DFT results

- Pr4NS3Cl3 (P6_3mc): DFT-r2SCAN root-mean-square displacement of praseodymium along the c axis at 298 K 0.102 Å, 298 K rms displacement ⟨u_⊥c²⟩^(1/2) of praseodymium atoms 0.114 Å, root-mean-square displacement of nitrogen along the c axis at 298 K 0.089 Å, 298 K rms displacement ⟨u_⊥c²⟩^(1/2) of nitrogen atoms 0.089 Å, root-mean-square displacement of sulfur along the c axis at 298 K 0.110 Å, 298 K rms displacement ⟨u_⊥c²⟩^(1/2) of sulfur atoms 0.118 Å
- MnGa2Se2S2 (P1), temp. 300 K: DFT-r2SCAN cutoff frequency for 50% of the phonon heat transport 40 cm⁻¹, cutoff frequency for 90% of the phonon heat transport 71 cm⁻¹
- ordered BaSe0.8S0.2 (Immm), temp. 300 K: r²SCAN+rVV10 lattice component of thermal conductivity (κ_l) 5.6 W/mK, κ_L (isotopically pure) 5.7 W/mK, lattice thermal conductivity at a grain size of 100 nm 3.5 W/mK, phononic thermal diffusivity 4.9 mm²/s, C_V 1.14 MJ/(m³ K), heat-capacity-weighted anharmonic phonon linewidth as a percentage of frequency 1.4
- tetragonal BiOCl (P4/nmm), at 300 K: r²SCAN+rVV10 lattice component of thermal conductivity (κ_l) 4.0 W/mK, κ_L (isotopically pure) 4.0 W/mK, lattice thermal conductivity at a grain size of 100 nm 3.2 W/mK, phononic thermal diffusivity 2.0 mm²/s, C_V 1.99 MJ/(m³ K), heat-capacity-weighted anharmonic phonon linewidth as a percentage of frequency 3.0 [experimental value: thermal conductivity 1.2 W/(m K) (polycrystal, in the basal plane, 295 K)]
- Cs(NH3)NH2 (Pnma): DFT-r2SCAN electron–LO-phonon coupling constant α_e 3.04, electron polaron binding energy E_p 109 meV, polaron mass for electrons 0.79 m0, ⟨ħω_LO⟩ 35 meV
- WMoTeSe3 (P-6m2), temp. 300 K: r²SCAN+rVV10 κ_L along a in a single 100 nm grain 19 W/mK, phonon thermal conductivity in the b direction inside one 100 nm grain 19 W/mK, κ_L along c in a single 100 nm grain 0.40 W/mK
- defect chalcopyrite CdGa2Se4: DFT-r2SCAN (remark: signs depend on the cell's orientation) second-order nonlinear coefficient d14 -33.7 pm/V, second-order nonlinear coefficient d31 -7.17 pm/V
- K2AgSb (Cmcm), negative charge carriers (e⁻): HSE06 with spin–orbit coupling (PF/τ)_max (300 K) 8.3 ×10¹⁰ W/(m K² s), (PF/τ)_max (600 K) 25 ×10¹⁰ W/(m K² s), (PF/τ)_max (900 K) 46 ×10¹⁰ W/(m K² s)